Calculated properties

compound, symmetry, system, method, volume per atom [Å³ per atom], experiment
FeP2, I4/mcm, -, PET-OMat-S (machine-learned potential), 12.0, -
Rb2NaZnF6, Fm-3m, -, DFT-LDA, 13.9, -
La3SnO, Pm-3m, -, PET-OMAD-S (machine-learned potential), 25.2, -
γ-InSe, -, at 1.5 GPa, r²SCAN+D4, 28.3, -
KYSeS, C2/m, -, DFT-LDA, 26.0, -
AgZnInSe3, Cm, -, PET-OMat-S (machine-learned potential), 27.1, -
rock-salt CaSe, Fm-3m, +1.5% uniaxial strain along [111], DFT-LDA, 24.6, -
K4Pd2S5O, Cm, -, r2SCAN meta-GGA, 21.7, -
Hf3S2Se2Te2, P3m1, -2.25% biaxial strain in the (0001) plane, rVV10, 25.7, -
TlBr2I, P63/mmc, -, HSE06 hybrid DFT, 51.4, -
HgBe3S3Se, R3m, -, r²SCAN+D3(BJ), 17.3, -
HfNi2As2, P-3m1, -, r2SCAN meta-GGA, 15.8, -
TaVPd2Si4, P4/mmm, -, HSE06 hybrid DFT, 13.7, -
ε-Ag3Sn, -, -, DFT (PBEsol), 18.2, volume 18.49 Å³/atom (diffraction)
BaCuAlSi2, I-4m2, +0.8% uniaxial strain along [001], SG4, 19.2, -
La2LuScO6, P21/c, -, r²SCAN+SOC, 14.0, -
Mg2AuGaSe4, I-42m, at 8 GPa, r²SCAN+D3(BJ), 22.4, -
Hf2NbAg, P4/mmm, -, r²SCAN-L, 19.9, -
Pt4Ni, C2/m, -, DFT (PBEsol), 14.3, -
Ba2La2O2Se3, C2/m, -, DFT (PBEsol), 26.8, -
Hg3S2Se, Cmc21, -, Stillinger-Weber (force field), 26.1, -
ZnSnP2, P-4m2, +1% biaxial strain in the (001) plane, vdW-DF3-opt1, 22.6, -
ordered CuGa0.5Al0.5Se0.5S1.5, P1, -, HISS, 19.4, -
V3NbN4, I4/mmm, -, r²SCAN+SOC, 9.2, -
L12 Ni3Pd, Pm-3m, -, MACE-MPA-0 (machine-learned potential), 12.1, -
Zr6Ga2P, P-62m, -, AM05, 19.4, -
ordered La3GeSe0.5S1.5, C2, -, r2SCAN meta-GGA, 28.0, -
Mg6Se5O, P31m, -, DFT (PBEsol), 23.0, -
TaPt2S3Se3, P3m1, -0.8% uniaxial strain along [1-100], r²SCAN+D3(BJ), 20.5, -
GeSb, Fm-3m, -, DFT (PBEsol), 23.5, -
ordered Ga0.75Al0.25As0.25Sb0.75, Pmm2, -, HSE06 hybrid DFT, 27.4, -
Ca2PtO4, Cmmm, -, r2SCAN meta-GGA, 14.5, -